{"compound": "Fe7Ni2", "space_group": "P-3m1, #164", "system": "(0001) plane strained biaxially by +3.6%, remaining dimensions unchanged", "method": "BEEF-vdW", "density of states N(E) averaged over approximately E_F ± 0.2 eV [states/eV per atom]": 1.051, "spin polarization near the Fermi level [%]": -71.83, "largest local spin magnetic moment μ_spin [μ_B]": 2.728}
{"compound": "antiperovskite Sc3InN", "space_group": "Pm-3m, #221", "system": "+1.5% axial strain along [001] at fixed cross-section", "method": "vdW-DF-cx", "density of states N(E) averaged over approximately E_F ± 0.2 eV [states/eV per atom]": 0.480, "E_strain [meV per atom]": 2.801, "tension-positive uniaxial stress [GPa]": 3.223}
{"compound": "Zn2GaAl", "space_group": "C2/m, #12", "system": "(001)-plane biaxial strain: -1.2%", "method": "GGA-PBEsol", "remark": "doubtful: the k-mesh, or the interpolation on it, may be too coarse", "density of states N(E) averaged over approximately E_F ± 0.2 eV [states/eV per atom]": 0.281, "⟨v_F⟩ [10⁵ m/s]": 13.93}
{"compound": "Pt3Au7", "space_group": "Amm2, #38", "method": "r²SCAN", "density of states N(E) averaged over approximately E_F ± 0.2 eV [states/eV per atom]": 0.437}
{"compound": "MnIr2Ge", "space_group": "Fm-3m, #225", "method": "TM", "density of states N(E) averaged over approximately E_F ± 0.2 eV [states/eV per atom]": 0.363, "⟨v_F⟩ [10⁵ m/s]": 4.397, "spin polarization near the Fermi level [%]": 76.27, "largest local spin magnetic moment μ_spin [μ_B]": 3.654}
{"compound": "L10 CoPt", "space_group": "P4/mmm", "system": "+2.25% shear strain between [100] and [001]", "experimental value": "CoPt (P4/mmm): ordered moment = 1.7 μB (for Co, on a powder)", "method": "GGA-PBEsol", "density of states N(E) averaged over approximately E_F ± 0.2 eV [states/eV per atom]": 1.101, "⟨v_F⟩ [10⁵ m/s]": 3.836, "spin polarization near the Fermi level [%]": -61.92, "largest local spin magnetic moment μ_spin [μ_B]": 1.799, "E_strain [meV per atom]": 3.073, "tangential stress [GPa]": 3.392}
{"compound": "FeRu7", "space_group": "Fm-3m, #225", "system": "keeping the TiRu7 lattice", "method": "rSCAN", "density of states N(E) averaged over approximately E_F ± 0.2 eV [states/eV per atom]": 1.001, "spin polarization near the Fermi level [%]": -0.13, "largest local spin magnetic moment μ_spin [μ_B]": 2.826}
{"compound": "BaRh3Zn2", "space_group": "P6/mmm, #191", "system": "(0001) plane strained biaxially by -3.6%, remaining dimensions unchanged", "method": "vdW-DF-C09", "remark": "doubtful: the average over energy may be far from the value at the Fermi level itself, and can even change the other way", "density of states N(E) averaged over approximately E_F ± 0.2 eV [states/eV per atom]": 1.064}
{"compound": "SnWSSe3", "space_group": "Pm, #6", "method": "r2SCAN+rVV10", "density of states N(E) averaged over approximately E_F ± 0.2 eV [states/eV per atom]": 0.230}
{"compound": "TaAl6", "space_group": "C2/m, #12", "method": "HSE", "density of states N(E) averaged over approximately E_F ± 0.2 eV [states/eV per atom]": 0.361, "arithmetic mean of the Voigt and Reuss shear moduli [GPa]": 36.53, "E_VRH [GPa]": 97.96, "ν_H": 0.341, "speed of sound (longitudinal, polycrystalline) [km/s]": 5.543, "polycrystalline shear wave velocity [km/s]": 2.725}
{"compound": "La2Cu2Au3", "space_group": "C2/m, #12", "method": "DFT-LDA", "density of states N(E) averaged over approximately E_F ± 0.2 eV [states/eV per atom]": 0.588}
{"compound": "CrCu3", "space_group": "Pm-3m, #221", "system": "keeping the CrIr3 lattice", "method": "BLYP", "density of states N(E) averaged over approximately E_F ± 0.2 eV [states/eV per atom]": 0.467, "⟨v_F⟩ [10⁵ m/s]": 5.271, "spin polarization near the Fermi level [%]": -12.45, "largest local spin magnetic moment μ_spin [μ_B]": 3.663}
{"compound": "L12 AuCu3", "experimental value": "C11 = 190.7 GPa (fcc, single crystal, ordered), C12 = 138.3 GPa (fcc, single crystal, ordered), C44 = 68 GPa (L1_2, single crystal, 298 K); AuCu3 (fcc, Fm-3m): Young's modulus = 114.74 GPa (polycrystal)", "method": "GGA-PBEsol", "density of states N(E) averaged over approximately E_F ± 0.2 eV [states/eV per atom]": 0.289, "arithmetic mean of the Voigt and Reuss shear moduli [GPa]": 54.71, "E_VRH [GPa]": 148.1, "elastic modulus C11 [GPa]": 210.9, "elastic modulus C12 [GPa]": 146.8, "elastic modulus C44 [GPa]": 78.24}
{"compound": "TiAl5TaMn2", "space_group": "Cm, #8", "method": "AM05", "density of states N(E) averaged over approximately E_F ± 0.2 eV [states/eV per atom]": 0.697}
{"compound": "Fe3Al2Si", "space_group": "P-3m1, #164", "system": "(0001)-plane biaxial strain: -1%", "method": "r²SCAN", "density of states N(E) averaged over approximately E_F ± 0.2 eV [states/eV per atom]": 0.742, "spin polarization near the Fermi level [%]": -64.30, "largest local spin magnetic moment μ_spin [μ_B]": 0.576, "E_strain [meV per atom]": 3.201, "average in-plane stress (tensile positive) [GPa]": -4.755}
{"compound": "Li7Cu", "space_group": "Cmmm", "method": "r²SCAN", "density of states N(E) averaged over approximately E_F ± 0.2 eV [states/eV per atom]": 0.347}